First-principles data

| compound | symmetry | system | observed | theory | volume per atom [Å³/atom] |
|---|---|---|---|---|---|
| cesium thorium bromide (Cs2ThBr6) | Fm-3m | - | - | PBEsol | 38.3 |
| A15 tungsten | - | - | volume = 16.42 Å³/atom (diffraction) | mBEEF | 15.7 |
| magnesium silver chloride (MgAgCl3) | P-31m | - | - | PET-OMAD-S (machine-learned potential) | 22.6 |
| Zn2Cr4CN | P-3m1 | - | - | PBEsol | 10.6 |
| HfCdTlKS4 | I222 | - | - | PET-OMat-S+D3(BJ) (machine-learned potential) | 24.8 |
| CaSbSe3 | R-3 | - | - | r2SCAN+D3(BJ) | 29.8 |
| lead magnesium selenide (Pb3MgSe4) | I4/mmm | - | - | GFN1-xTB (tight binding) | 25.0 |
| Na-Ba-Hg-Bi compound NaBaHgBi | F-43m | +1.5% biaxial strain in the (111) plane | - | PET-OMAD-S (machine-learned potential) | 32.8 |